Q: What does r²SCAN+rVV10 give for a two-dimensional crystal of BN (P-6m2, No. 187) (layer count 4) (remark: doubtful)?
A: The electron affinity is 1.19 eV.
Measurements on BN (cubic, F-43m) find an electron affinity of -0.3 eV.

Q: What does DFT (PBE) give for the (001) surface of PtNi2 (Immm) (11.6 Å film)?
A: The net moment is 0.59 μB/atom.

Task: estimate the DFT (r2SCAN) result for B2 CoAl (Pm-3m, No. 221).
Answer: density of states within about 0.2 eV of the Fermi level 0.325 states/eV per atom

Task: estimate the WC result for InSb (P4/nmm, No. 129).
Answer: density of states within about 0.2 eV of the Fermi level 0.267 states/eV per atom and mean Fermi velocity 6.360 10⁵ m/s

Q: What does PET-OMAD-S (machine-learned potential) give for Zr5Be (R32, No. 155) (remark: doubtful: the cell and its end members may not have kept one structure)?
A: The energy of mixing from Be and Zr in the P63/mmc structure is 63.93 meV/atom.

Task: estimate the HSE06@PBE result for the (100) surface of HfSnO4 (Cmmm) (13.4 Å film).
Answer: calculated band gap 3.18 eV

Task: estimate the DFT (PBE) result for Hg_Ga (next to 3 As and 1 Sb) in In2GaSbAs2 (P3m1, No. 156) (1/6 substitution).
Answer: substitution energy 0.69 eV

Q: What does DFT (PBE) give for MgZn4SeTe4 (Imm2)?
A: The energy of formation is -0.57 eV/atom.

Task: estimate the DFT (LDA) result for the (11-20) surface of CdZnSe2 (P3m1) (8.4 Å film).
Answer: calculated band gap 1.75 eV
In experiments on bulk CdZnSe2 (alloy, F-43m), the band gap is 2.1 eV (experimental value quoted from Adachi's 2009 compilation).

Task: estimate the DFT (PBEsol) result for Ga_Ge (next to 2 Se and 1 Te) in a sheet of ordered GeSe0.75Te0.25 (1/16 substitution) (remark: doubtful).
Answer: work function 4.43 eV

Task: estimate the DFT (PBEsol) result for Zr_Pd[0] (7-fold site) in ordered Zr0.5Ti0.5PdSi2 (Pm, No. 6) (simulation box of 32 atoms).
Answer: density of states within about 0.4 eV of the Fermi level 0.501 states/eV per atom

Task: estimate the PET-OMAD-S (machine-learned potential) result for the (100) surface of Zr2Au (I4/mmm) (6.6 Å film).
Answer: surface energy 1.79 J/m2

Task: estimate the PBE+D4 result for P_i[0] in CuPt-ordered InP0.5As0.5 (28-atom supercell, referenced to the pure elements) (remark: doubtful: it includes the strain energy of another functional's geometry).
Answer: defect formation energy 2.66 eV

Task: estimate the DFT (LDA) result for Zn_In in ordered Ga0.5In0.5N (P3m1, No. 156) (1/9 substitution).
Answer: substitution energy 0.93 eV

Q: What does DFT (PBE) give for the (10-10) face of TiNbRu4Al2 (R-3m, No. 166) (5.0 Å thick film)?
A: The mean distance to the nearest neighbour is 2.500 Å, the distance between the film's outermost nuclei is 3.681 Å and the shortest distance between two atoms is 2.387 Å.

Q: What does HSE06@PBE give for the (11-20) face of BeZn2S3 (P3m1, No. 156) (5.5 Å thick film)?
A: The calculated band gap is 3.56 eV.